Computed values

SiSe2 (P3121), -1% equibiaxial strain in (0001) by PBE0 => calculated smallest direct gap 3.101 eV
GaAlSb2 (P3m1) by LDA => elastic constant C33 118.3 GPa, elastic constant C44 24.32 GPa
SnGe2N4 (Imma), +1% equibiaxial strain in (001) by r2SCAN+rVV10 => hole mass (harmonic mean over directions) 0.705 m_e, energy relative to the unstrained cell 2.601 meV/atom, mean in-plane stress, positive in tension 3.724 GPa
Li6In5Al (P3m1), under 2.5 GPa by GGA-PBE => volume 18.5 Å³ per atom
Sc2Te3, two-dimensional (2D) nanosheet, +2% uniaxial strain along the shortest lattice vector by r²SCAN => ionization potential 5.69 eV
Sb4OSe4Te (Cm), -0.5% equibiaxial strain in (100) by PBE+D3(BJ) => longest distance from Te to its first shell of neighbours 3.455 Å, strain normal to the (100) plane 0.434 %
ScTaO4 (P-4m2), on the lattice of YTaO4 by HSEsol => calculated band gap 4.01 eV
TiSiO4 (P-3m1) by HSE => calculated band gap 4.80 eV
ferroelectric LiTaO3 (R3c), +2.25% equibiaxial strain in (0001) by GGA-PBEsol => strain normal to the (0001) plane -1.310 %
LaIrIn5 (P4/mmm), biaxially strained by +1.6% in the (001) plane, cell otherwise fixed by PET-MAD-S 1.6 (machine-learned potential) => energy relative to the unstrained cell 5.408 meV/atom, mean in-plane stress, positive in tension 2.185 GPa
GeBi2Sb2Se7 (P3m1), -0.5% equibiaxial strain in (0001) by rVV10 => volume 28.0 Å³ per atom
CdZn3Te4 (Cm), under 12 GPa by LDA => volume 23.3 Å³ per atom
CsCl-type MnZn by GGA-PBEsol (remark: not the ground state) => density of states within about 0.2 eV of the Fermi level 0.519 states/eV per atom, mean Fermi velocity 2.821 10⁵ m/s, spin polarisation near the Fermi level -45.23 %, largest spin moment on one atom 2.758 μB [lab value: Mn0.50Zn0.50 (alloy, β1, CsCl type, Pm-3m): ordered moment 3.4 μB (for Mn, canted, total Mn moment, neutron diffraction)]
Ge5SiN8 (Pm) by GGA-PBE => calculated smallest direct gap 2.228 eV
GeSi5N8 (Pm) by PW91 => mean electron mass 0.47 electron masses
Si5C3 (Cm), +1.5% shear strain between [001] and [010] by r²SCAN => density of states within about 0.2 eV of the Fermi level 0.100 states/eV per atom, energy relative to the unstrained cell 1.191 meV/atom, shear stress 2.047 GPa
In6GaAlN8 (Pm), -1.5% equibiaxial strain in (001) by GGA-PBE => energy relative to the unstrained cell 5.640 meV/atom, mean in-plane stress, positive in tension -3.996 GPa
SnSi2 (Cm) by GGA-PBEsol => shear modulus (Hill average) 43.05 GPa, Young's modulus (Hill average) 107.1 GPa
GaB5N3P3 (Amm2) by GFN1-xTB (tight binding) => volume 14.1 Å³ per atom
Sn4Ge3Si5 (Cm) by r²SCAN => density of states within about 0.4 eV of the Fermi level 0.039 states/eV per atom
NbW3Mo2 (Amm2), +2.25% axial strain along [010] at fixed cross-section by r²SCAN => energy relative to the unstrained cell 10.83 meV/atom, uniaxial stress, positive in tension 9.550 GPa
RbP2BiSe6 (P21) by r²SCAN => calculated band gap 2.18 eV
CdHgZn2S4 (P3m1), -3% equibiaxial strain in (0001) by GGA-PBE => lowest optical phonon at the zone centre (negative if imaginary) 25.46 cm⁻¹
PbSi5Ge6 (Cm) by r²SCAN => calculated smallest direct gap 0.207 eV
stishovite-type BeF2 by GGA-PBE => energy of formation -2.95 eV per atom [lab value: BeF2 (α (hexagonal, α-quartz type)): formation enthalpy -245.4 kcal/mol (298 K, calorimetry plus transition enthalpy)]
hexagonal CdTe (P63mc), +0.8% equibiaxial strain in (0001) by HSE06@PBE => calculated band gap 1.53 eV [lab value: CdTe (P63mc): band gap 1.47 eV (film, UV-Vis absorption)]
Sn3GeSi3 (Cm) by r²SCAN => lattice constant a 13.83 Å, lattice constant b 4.202 Å, lattice constant c 12.72 Å, density 4.633 g/cm³, mean distance to the nearest neighbour 2.479 Å, β of the conventional cell 95.75 °
Pd3Cd3Sb2 (Pm) by PET-OMat-S (machine-learned potential) => shear modulus (Hill average) 15.69 GPa, Young's modulus (Hill average) 43.96 GPa
Sn3CO8 (P3m1) by MACE-MPA-0 (machine-learned potential) (remark: without LO-TO splitting) => top optical phonon 1129 cm⁻¹
VCo2 (P-3m1) by GGA-PBEsol => volume 10.9 Å³ per atom
CaMgRb2F6 (Fm-3m), under uniaxial strain of +0.5% in the [001] direction by GGA-PBE => density 3.614 g/cm³, mean distance to the nearest neighbour 2.264 Å, shortest distance from F to its first shell of neighbours 2.036 Å, longest distance from F to its first shell of neighbours 2.281 Å, mean transverse strain -0.109 %
WMoO6 (P21/m) by rVV10 => lowest optical phonon at the zone centre (negative if imaginary) 43.71 cm⁻¹